Q: What does DFT (PBEsol) give for Sr3Hf3Sb2P4 in P-1 (on the lattice of Ba3Hf3Sb2P4) (remark: without LO-TO splitting)?
A: The highest optical phonon frequency at Γ is 294 cm^-1.

Task: estimate the HSE06 hybrid DFT result for LaSi₂Sr in No. 63 (remark: without LO-TO splitting).
Answer: highest optical phonon frequency at Γ 358 cm^-1

Task: estimate the DFT (PBEsol) result for PNO in I212121 (remark: without LO-TO splitting).
Answer: highest optical phonon frequency at Γ 1255 cm^-1

Task: estimate the r2SCAN meta-GGA result for Pb7Sn3 in C2/m (-1% biaxial strain in the (001) plane) (remark: without LO-TO splitting).
Answer: highest optical phonon frequency at Γ 75 cm^-1

Task: estimate the DFT (PBEsol) result for S₂Zr in No. 11 (remark: without LO-TO splitting).
Answer: highest optical phonon frequency at Γ 346 cm^-1
Measurements on S2Zr (P-3m1) find a highest zone-centre phonon of 335 cm⁻¹ (Raman at room temperature).

Task: estimate the DFT (PBEsol) result for MgZn3O4 in P-43m (remark: without LO-TO splitting).
Answer: highest optical phonon frequency at Γ 532 cm^-1

Task: estimate the rev-vdW-DF2 result for 3R graphite (C) (at 3 gigapascals) (remark: doubtful: the k-mesh, or the interpolation on it, may be too coarse; without LO-TO splitting).
Answer: highest optical phonon frequency at Γ 1567 cm^-1
Measurements on C (diamond, Fd-3m) at ambient pressure find a highest zone-centre phonon of 1332 cm⁻¹ (single crystal, T2g, Raman).

Q: What does DFT (PBEsol) give for BiCdGeP in No. 24 (remark: without LO-TO splitting)?
A: The highest optical phonon frequency at Γ is 319 cm^-1.

Task: estimate the PET-OMat-S (machine-learned potential) result for CoPd5 in P-62m (+2.25% biaxial strain in the (10-10) plane, other dimensions held) (remark: without LO-TO splitting).
Answer: highest optical phonon frequency at Γ 188 cm^-1

Task: estimate the rVV10 result for ordered HfSe₁.₅Te₀.₅ in No. 8 (remark: without LO-TO splitting).
Answer: highest optical phonon frequency at Γ 200 cm^-1

Q: What does PET-OMAD-S (machine-learned potential) give for BaCaGaPt in No. 160 (remark: without LO-TO splitting)?
A: The highest optical phonon frequency at Γ is 195 cm^-1.

Q: What does DFT (PBEsol) give for PbS₂ in No. 58 (remark: without LO-TO splitting)?
A: The highest optical phonon frequency at Γ is 486 cm^-1.

Task: estimate the DFT (PBEsol) result for Cd3Hg2SeTe4 in R3m (-2.4% biaxial strain in the (10-10) plane) (remark: without LO-TO splitting).
Answer: highest optical phonon frequency at Γ 168 cm^-1

Q: What does GFN1-xTB (tight binding) give for Al₄AsNP₂ in No. 25 (remark: without LO-TO splitting)?
A: The highest optical phonon frequency at Γ is 436 cm^-1.

Q: What does PET-OMAD-S (machine-learned potential) give for CSi in No. 156 ((112̄0) in-plane biaxial strain of +3%) (remark: without LO-TO splitting)?
A: The highest optical phonon frequency at Γ is 849 cm^-1.
As measured, unstrained CSi (3C (zinc blende), F-43m) has a highest zone-centre phonon of 797.5 cm⁻¹ (292 K, FTIR reflectance).

Q: What does r2SCAN meta-GGA give for AuBiCa₂ in No. 225 ((001) in-plane biaxial strain of -0.75%) (remark: without LO-TO splitting)?
A: The highest optical phonon frequency at Γ is 177 cm^-1.